Simulation summary

K2NiF4-type Ba2SnO4, +1.6% uniaxial strain along [001], other dimensions held by GLLB-SC => mean electron mass 0.46 electron masses
TiWAl6 [P4/mmm] by SevenNet-l3i5 (machine-learned potential) => bulk modulus 129 GPa
CuAu-I ordered InGaAs2 by DFT-PBEsol => bulk modulus 61 GPa
SnGeO4 [I-4m2], -3% biaxial strain in the (100) plane by PW91 => calculated band gap 1.70 eV
rock-salt HfC [Fm-3m], +1.5% shear strain between [001] and [110] by DFT-PBEsol => lowest optical phonon at the zone centre (negative if imaginary) 445.6 cm⁻¹, electron-phonon coupling constant λ 0.178, electrons' mean free path at 300 K 23.98 nm
fluorite CdF2 [Fm-3m], at 6 GPa by DFT-r2SCAN => volume 12.4 Å³ per atom [experiment: CdF2 (Fm-3m) at ambient pressure: volume 13.03 Å³/atom (diffraction)]
B3 BeTe, at 1 GPa by DFT (LDA) => calculated band gap 1.70 eV [experiment: BeTe (F-43m) at ambient pressure: band gap 2.8 eV]
NaYSe2 [R-3m] by PET-OMAD-S (machine-learned potential) => shear modulus (Hill average) 24.74 GPa, Young's modulus (Hill average) 61.09 GPa, elastic constant C11 84.21 GPa, elastic constant C12 22.02 GPa, elastic constant C13 20.26 GPa, elastic constant C33 57.46 GPa